DFT results

According to rigid-ion Morse (force field), MgZnSn2O6 [R3] has a C44 of 47.26 GPa, a ν (Hill average) of 0.311, an isotropic aggregate VP of 6.160 km/s, a polycrystalline shear wave velocity of 3.223 km/s and a Debye characteristic temperature from elastic data of 477.8 K.
At the SevenNet-0+D3(BJ) (machine-learned potential) level, Cu2GaScO4 [P-3m1] shows a C44 of 12.81 GPa.
According to PBE, Y2InGa5 [I4/mmm] (on the lattice of Y2Al5In) has a C44 of 31.67 GPa, a ν (Hill average) of 0.290, an isotropic aggregate VP of 4.138 km/s, a polycrystalline shear wave velocity of 2.250 km/s and a Debye characteristic temperature from elastic data of 274.1 K.
At the SevenNet-l3i5 (machine-learned potential) level, Al3Ti2 [R-3m] shows a C44 of 16.92 GPa, a ν (Hill average) of 0.426, an isotropic aggregate VP of 5.201 km/s, a polycrystalline shear wave velocity of 1.869 km/s and a Debye characteristic temperature from elastic data of 246.5 K.
At the MACE-MPA-0 (machine-learned potential) level, CoNiAl4 [P4/nmm] shows a C44 of 48.80 GPa.
At the MACE-MPA-0 (machine-learned potential) level, TiTaN2 [P-6m2] shows a C44 of 142.7 GPa, a ν (Hill average) of 0.245, an isotropic aggregate VP of 6.980 km/s, a polycrystalline shear wave velocity of 4.056 km/s and a Debye characteristic temperature from elastic data of 622.6 K.
At the PET-OMat-S (machine-learned potential) level, cinnabar-type mercuric selenide [P3221] shows a C44 of 11.40 GPa, a ν (Hill average) of 0.215, an isotropic aggregate VP of 1.718 km/s, a polycrystalline shear wave velocity of 1.035 km/s and a Debye characteristic temperature from elastic data of 110.5 K. In experiments on HgSe (F-43m), the Poisson's ratio is 0.361 (isotropic average of measured elastic constants) and the Debye temperature is 151 K.
At the PET-OMat-S+D3(BJ) (machine-learned potential) level, NaLi5As2 [P3m1] shows a C44 of 22.84 GPa, a ν (Hill average) of 0.174, an isotropic aggregate VP of 5.411 km/s, a polycrystalline shear wave velocity of 3.401 km/s and a Debye characteristic temperature from elastic data of 439.7 K.
According to LDA, 1T-hafnium diselenide has a C44 of 15.56 GPa and a ν (Hill average) of 0.204.
At the GFN1-xTB (tight binding) level, Sn5Si3 [R3m] shows a C44 of 17.18 GPa.
According to r²SCAN, PtAg3 [Pm-3m] has a C44 of 54.67 GPa, a ν (Hill average) of 0.377, an isotropic aggregate VP of 3.783 km/s, a polycrystalline shear wave velocity of 1.683 km/s and a Debye characteristic temperature from elastic data of 221.6 K.
At the SevenNet-0 (machine-learned potential) level, Sc3C2I [P-3m1] shows a C44 of 41.18 GPa, a ν (Hill average) of 0.267, an isotropic aggregate VP of 6.151 km/s, a polycrystalline shear wave velocity of 3.470 km/s and a Debye characteristic temperature from elastic data of 449.4 K.